[GGA-PBEsol] Zn₃HgCd₂Te₆ in P3m1, P3m1 order with 20% unlike pairs: average volume per atom = 31.1 A^3/atom
[GGA-PBE] strontium magnesium fluoride (SrMgF₄) in Cmc2₁: average volume per atom = 14.0 A^3/atom; vs measured: SrMgF4 (P21): volume = 13.20 Å³/atom (150 K, diffraction)
[RPBE] TaNbC in P3m1, +4.5% biaxial strain in the (10-10) plane: average volume per atom = 15.1 A^3/atom
[r²SCAN] MoTi₂Hf₃N₆ in Pm, -2.4% biaxial strain in the (010) plane: average volume per atom = 10.3 A^3/atom
[GGA-PBE] Zn₂Ta in Fd3̄m, -0.5% uniaxial strain along [111]: average volume per atom = 14.9 A^3/atom
[r2SCAN+rVV10] SnPbSSe in Amm2, -1% uniaxial strain along [100]: average volume per atom = 26.2 A^3/atom
[MACE-MPA-0 (machine-learned potential)] Nb₄Ta₃ZrN₈ in P3m1, at 6 GPa: average volume per atom = 10.8 A^3/atom
[PET-OMAD-S+D3(BJ) (machine-learned potential)] MoW₂Si₆ in C222, -0.5% biaxial strain in the (001) plane: average volume per atom = 12.8 A^3/atom
[MACE-MPA-0+D3(BJ) (machine-learned potential)] LaBa₂SbO₆ in Fm3̄m: average volume per atom = 16.4 A^3/atom
[optB88-vdW] Re3SnS6Se2 in Pm: average volume per atom = 20.3 A^3/atom
[GGA-PBE] MoNbN2 in P-6m2, -1.6% uniaxial strain along [0001]: average volume per atom = 10.3 A^3/atom
[rigid-ion Morse (force field)] GeSiO₄ in C2: average volume per atom = 17.6 A^3/atom
[MACE-MPA-0 (machine-learned potential)] CuPr₂S₄ in I4/mmm: average volume per atom = 21.6 A^3/atom
[GGA-PBE] Sm in P63/mmc: average volume per atom = 38.6 A^3/atom; vs measured: volume = 33.79 Å³/atom (diffraction)
[PBE+D3(BJ)] Sn₃S₂Se₄ in R3, at 0.5 GPa: average volume per atom = 24.2 A^3/atom
[SevenNet-l3i5 (machine-learned potential)] W4Ag in I4/mmm (remark: doubtful: it relaxed to a cell whose proportions differ from the given one's by over 8%): average volume per atom = 16.9 A^3/atom
[PET-OMAD-S (machine-learned potential)] MoWN₂ in P3̄m1, at 16 GPa: average volume per atom = 9.5 A^3/atom
[GGA-PBEsol] rock-salt PbSe in Fm-3m, -1.6% uniaxial strain along [110]: average volume per atom = 28.3 A^3/atom; vs measured: unstrained PbSe (Fm-3m): volume = 28.67 Å³/atom (298 K, diffraction)
[GGA-PBE] titanium monosilicide (TiSi) in Cmmm, +1.6% biaxial strain in the (010) plane: average volume per atom = 14.7 A^3/atom
[r²SCAN] CdZnSe2 in P3m1: average volume per atom = 25.7 A^3/atom
[GGA-PBE] Cu₂Co₃Si in P4₃32: average volume per atom = 11.9 A^3/atom
[SCAN] RbLi2Sb in Fm-3m: average volume per atom = 25.3 A^3/atom
[LDA] Zr4CN3 in Cmmm, +2% uniaxial strain along [001]: average volume per atom = 11.9 A^3/atom
[r²SCAN] WVO₅ in I4mm: average volume per atom = 16.6 A^3/atom
[MACE-MPA-0 (machine-learned potential)] Y2CrMnO6 in P-6m2: average volume per atom = 13.0 A^3/atom
[GGA-PBEsol] NiPdFe₂ in P3m1: average volume per atom = 12.1 A^3/atom
[GGA-PBEsol] SnHfS₄ in Cmmm, at 3 GPa: average volume per atom = 21.7 A^3/atom
[CHGNet 0.3.0 (machine-learned potential)] TaSiCSn in P3m1, at 20 GPa: average volume per atom = 15.2 A^3/atom
[PBE+U] EuSrP₂ in P6̄2m: average volume per atom = 28.0 A^3/atom
[PET-MAD-S 1.6 (machine-learned potential)] Tl₄C₃ in R3̄m: average volume per atom = 19.5 A^3/atom
[PBE+D3(BJ)] MoCrO5S in Pm, -1.5% biaxial strain in the (001) plane: average volume per atom = 16.8 A^3/atom
[LDA] 2H-tungsten diselenide in P6₃/mmc, +1.2% biaxial strain in the (0001) plane: average volume per atom = 20.0 A^3/atom; vs measured: unstrained WSe2 (P63/mmc): volume = 20.26 Å³/atom (diffraction)